First-principles data

Within TM, tetragonal FeSi₂ (001) [P4/mmm] (10.2 Å film) is found to have a work function of 5.53 eV. In the lab, FeSi2 (Cmce) shows a work function of 4.7 eV (film, ultraviolet photoelectron spectroscopy).

orthorhombic SiC (010) [Amm2] (12.6 Å film) was studied in vdW-DF3-opt2, where its work function equals 4.53 eV. As measured, SiC (alpha, P63mc) has a work function of 4.6 eV (300 K).

tetragonal NpRu₂Si₂ (100) [I4/mmm] (6.2 Å film) was studied in DFT-LDA, where its work function equals 4.53 eV.

Within BEEF-vdW, tetragonal Hf₂CuGa₂ (100) [P4/mbm] (12.7 Å film) is found to have a work function of 4.21 eV.

Within vdW-DF3-opt1, monoclinic IrBiP (001) [P2₁/c] (8.8 Å film) is found to have a work function of 4.71 eV.

Within hybrid DFT (HSE06), the (110) surface of Ti2MoCu [Fm-3m] (8.7 Å film) is found to have a work function of 4.41 eV.

Within r2SCAN+SOC, tetragonal Ta₃Mo₂ (110) [I4/mmm] (4.5 Å film) is found to have a work function of 4.60 eV.

cubic InNiBi (110) [F-43m] (11.2 Å film) was studied in DFT-LDA, where its work function equals 4.29 eV.

The (100) surface of CaRhSi [P4/nmm] (14.3 Å film) was studied in r2SCAN+SOC, where its work function equals 3.45 eV.

tetragonal SrMgAg (100) [P4/nmm] (11.3 Å film) was studied in DFT (r2SCAN), where its work function equals 3.07 eV.

Within r2SCAN+SOC, the (110) surface of Ta2AuAl [P4mm] (6.0 Å film) is found to have a work function of 4.58 eV.

Heusler ScPd₂Al (110) (8.9 Å film) was studied in DFT (r2SCAN), where its work function equals 3.99 eV.